Calculations on ScInN2 (R-3m) (at 10 GPa) with DFT-PBEsol (remark: without LO-TO splitting) yield a maximum zone-center phonon frequency (no LO-TO splitting) of 617 cm-1.

Calculations on 1T-VSe2 (biaxially strained by -0.8% in the (0001) plane) with r2SCAN+D3(BJ) yield an atomic volume of 20.1 A^3/atom.

Calculations on Cr3Ga (Fm-3m) with HSE12 yield an atomic volume of 15.1 A^3/atom. In experiments on Cr3Ga (Pm-3n), the volume is 12.58 Å³/atom (diffraction).

With BEEF-vdW, we obtain for the aluminum boride AlB (#166) (same cell size and shape as MgB) an electronic density of states near the Fermi level (within about 0.2 eV) of 0.224 states/eV per atom and an average band velocity magnitude at EF of 12.34 10⁵ m/s.

With r2SCAN+D3(BJ)-ATM, we obtain for RbGeSbBr6 (P312) (remark: doubtful: it includes the strain energy of another functional's geometry) a ΔHf of -1.10 eV/atom.

With WC, we obtain for CaZn2SiAs (I4mm) an electronic density of states near the Fermi level (within about 0.2 eV) of 0.320 states/eV per atom.

Calculations on the potassium sodium antimonide KNa2Sb (#225) (biaxially strained by -1.6% in the (001) plane) with DFT (LDA) yield an atomic volume of 26.1 A^3/atom.

Calculations on the rubidium sodium magnesium oxide RbNaMgO2 (#15) (biaxially strained by -1.5% in the (001) plane) with MACE-MPA-0 (machine-learned potential) yield an energy relative to the unstrained structure of 2.198 meV atom⁻¹ and an avg. in-plane stress (+ = tension) of -1.452 GPa.

With DFT-r2SCAN, we obtain for the gallium aluminum nitride GaAl3N4 (#12) an atomic volume of 8.5 A^3/atom.

Calculations on LuSb2O4Cl (#123) (biaxially strained by +2.4% in the (100) plane) with r2SCAN+D3(BJ) yield an energy relative to the unstrained structure of 6.933 meV atom⁻¹ and an avg. in-plane stress (+ = tension) of 2.981 GPa.

Calculations on YZr2Rh3 (P4/mmm) with PET-MAD-S 1.6 (machine-learned potential) yield an atomic volume of 18.7 A^3/atom.

Calculations on NbCu4 intermetallic (#87) with MS1 yield an electronic density of states near the Fermi level (within about 0.2 eV) of 0.600 states/eV per atom.

Calculations on La3Ga2 intermetallic (#139) with DFT-r2SCAN yield a unit cell dimension a of 3.858 Å, a lattice constant c of 19.06 Å, a volumetric mass density of 6.509 g/cm^3, a mean NN distance of 3.219 Å, a shortest La–neighbor distance in the first coordination shell of 3.192 Å and a longest La bond length in the first coordination shell of 4.059 Å.

With r2SCAN+SOC, we obtain for the zirconium niobium silicide ZrNb2Si2 (#127) an atomic volume of 16.7 A^3/atom.

Calculations on the magnesium gallium nitride Mg6Ga2N (#225) with MS2 yield an atomic volume of 17.4 A^3/atom.

With DFT-PBEsol, we obtain for V3Au2 intermetallic (#139) (same cell size and shape as Ta3Au2) a net spin moment of 0.12 μB/atom.

Calculations on the indium gallium aluminum phosphide In2Ga3AlP6 (#115) with DFT-PBEsol yield an elastic stiffness c13 of 58.92 GPa, an elastic stiffness c33 of 118.7 GPa, an elastic stiffness c44 of 55.12 GPa, a Poisson's ratio (Voigt–Reuss–Hill average) of 0.268, a Vickers hardness (empirical model) of 6.496 GPa and a vL (polycrystal) of 5.734 km/s.

With DFT-r2SCAN, we obtain for the titanium tantalum germanide Ti2TaGe6 (#21) a room-temperature resistivity of 19.0 μΩ cm.

With DFT-PBEsol, we obtain for the sodium tin hydride NaSnH (#40) a ΔHf of -0.10 eV/atom.

With DFT-r2SCAN, we obtain for the zinc indium aluminum sulfide ZnInAlS4 (#82) (biaxially strained by +1.5% in the (100) plane) (remark: without LO-TO splitting) a maximum zone-center phonon frequency (no LO-TO splitting) of 439 cm-1.

Calculations on Sr2RbO6At (#148) with DFT-PBEsol yield an εs of 9.7.

With DFT-HSE06, we obtain for hexagonal LiO (remark: doubtful: it includes the strain energy of another functional's geometry) a ΔHf of -1.47 eV/atom. Measurements on it find a formation enthalpy of -634.3 kJ/mol for Li2O2 (298.15 K).

Calculations on SrCu2Al3 intermetallic (#191) with SevenNet-l3i5 (machine-learned potential) yield an incompressibility of 72 GPa.

With DFT-r2SCAN, we obtain for La2PdZn intermetallic (#38) a volumetric mass density of 7.002 g/cm^3, a mean NN distance of 2.969 Å, a unit cell dimension a of 4.629 Å, a lattice parameter b of 4.019 Å, a lattice constant c of 11.46 Å and an average Zn-site bond length (9 nearest neighbors) of 3.093 Å.

With DFT-PBEsol, we obtain for the mercury zinc sulfide Hg2Zn3S5 (#160) an incompressibility of 69 GPa.

Calculations on the lead silicide Pb3Si5 (#160) with DFT (LDA) yield an electronic density of states near the Fermi level (within about 0.2 eV) of 0.055 states/eV per atom.

Calculations on GdScO3 (Pnma) (-3% uniaxial strain along [001], other dimensions held) with DFT-r2SCAN (remark: without LO-TO splitting) yield a maximum zone-center phonon frequency (no LO-TO splitting) of 690 cm-1. Experiment gives unstrained GdScO3 (Pnma) a highest zone-centre phonon of 669 cm⁻¹ (single crystal, polarized Raman scattering at room temperature).

Calculations on S (C2221) with DFT (LDA) (remark: without LO-TO splitting) yield a maximum zone-center phonon frequency (no LO-TO splitting) of 551 cm-1. Experimentally, S (orthorhombic (rhombic), Fddd) has a highest zone-centre phonon of 473 cm⁻¹ (polycrystal, 300 K, Raman-active Ag internal mode, Raman scattering).

With HSEsol, we obtain for SrMg2Au intermetallic (#63) a calculated band-gap energy of 0.00 eV.

With DFT-HSE06, we obtain for PtNiRh4La2B2 (#139) a minimum optical phonon frequency ω_min at the Γ point (imaginary modes negative) of 62.21 cm-1.

With DFT-PBEsol, we obtain for the cobalt zinc silicide Co2Zn2Si (#164) an elastic stiffness c33 of 275.4 GPa, an elastic stiffness c44 of 60.91 GPa, an intraband plasma frequency ωp (isotropic average) of 4.617 eV, a Drude ħω_p (ab-plane component) of 5.165 eV, an intraband plasma energy for polarisation parallel to the c axis of 3.258 eV and an orientation-averaged ρλ product of 12.10 10⁻¹⁶ Ω m².

With DFT-HSE06, we obtain for the lanthanum rhodium aluminum silicide LaRhAl4Si2 (#123) an atomic volume of 18.0 A^3/atom.